{"compound": "Pt₂MoWTa₄", "space_group": "Amm2, #38", "method": "PET-OMAD-S (machine-learned potential)", "volume [A^3/atom]": 16}
{"compound": "weberite-type TaY₃O₇", "space_group": "C222₁, #20", "experiment": "volume 13.17 Å³/atom (diffraction)", "method": "DFT-HSE06", "volume [A^3/atom]": 13}
{"compound": "BaCaLa2Au", "space_group": "P4/mmm", "method": "optB88-vdW", "volume [A^3/atom]": 40}
{"compound": "HfZr2Pt3Ga3", "space_group": "Amm2", "method": "DFT-HSE06", "volume [A^3/atom]": 17}
{"compound": "NiTiSi", "space_group": "P-62m, #189", "experiment": "NiTiSi (Pnma): volume 13.19 Å³/atom (diffraction)", "method": "SCAN+rVV10", "volume [A^3/atom]": 13}
{"compound": "AlPt₂Ti", "space_group": "Fm-3m, #225", "method": "DFT-HSE06", "volume [A^3/atom]": 15}
{"compound": "fcc Ir", "space_group": "Fm-3m", "system": "+0.8% biaxial strain in the (111) plane", "experiment": "unstrained Ir (Fm-3m): volume 14.15 Å³/atom (diffraction)", "method": "DFT-r2SCAN", "volume [A^3/atom]": 14}
{"compound": "GaRhV₂", "space_group": "P4/mmm, #123", "method": "r2SCAN+SOC", "volume [A^3/atom]": 13}
{"compound": "Cd₂MgSTe₂", "space_group": "Cm, #8", "method": "PET-OMAD-S (machine-learned potential)", "volume [A^3/atom]": 30}
{"compound": "GaSb₂O₄Br", "space_group": "P4/mmm, #123", "method": "vdW-DF", "volume [A^3/atom]": 17}
{"compound": "MgCdZnS3", "space_group": "P63mc", "method": "DFT-PBEsol", "volume [A^3/atom]": 22}
{"compound": "Co₂YSiAs", "space_group": "I4mm, #107", "method": "DFT-HSE06", "volume [A^3/atom]": 15}
{"compound": "TiTe₃", "space_group": "P2₁/m, #11", "method": "rVV10", "volume [A^3/atom]": 28}
{"compound": "Ga₄PN₃", "space_group": "Cm, #8", "method": "DFT-PBEsol", "volume [A^3/atom]": 13}
{"compound": "Al₄In₂P₃As₃", "space_group": "P3m1, #156", "method": "MACE-MPA-0 (machine-learned potential)", "volume [A^3/atom]": 24}
{"compound": "Cd3PbS4", "space_group": "Pm-3m", "method": "BLYP", "volume [A^3/atom]": 24}
{"compound": "AlCu₂Rh", "space_group": "P4/mmm, #123", "method": "r2SCAN+SOC", "volume [A^3/atom]": 13}
{"compound": "TiAg₂Rb₂Se₄", "space_group": "C222, #21", "method": "DFT-PBEsol", "volume [A^3/atom]": 28}
{"compound": "VGe₃S₈", "space_group": "Immm, #71", "method": "DFT-HSE06", "remark": "not the ground state; doubtful", "volume [A^3/atom]": 19}
{"compound": "Zn₃PbTe₄", "space_group": "P-43m, #215", "method": "rev-vdW-DF2", "volume [A^3/atom]": 34}
{"compound": "In₂Zn₂HgO₆", "space_group": "R3m, #160", "method": "DFT-PBEsol", "volume [A^3/atom]": 14}
{"compound": "CoVSi", "space_group": "F-43m, #216", "experiment": "CoVSi (Pnma): volume 12.23 Å³/atom (293 K, diffraction)", "method": "AM05", "volume [A^3/atom]": 13}
{"compound": "ZnCa₂O₃", "space_group": "P-3m1, #164", "method": "rigid-ion Morse (force field)", "volume [A^3/atom]": 12}
{"compound": "GaAl₃Mo₄Zr₄", "space_group": "Amm2, #38", "method": "DFT-PBEsol", "volume [A^3/atom]": 18}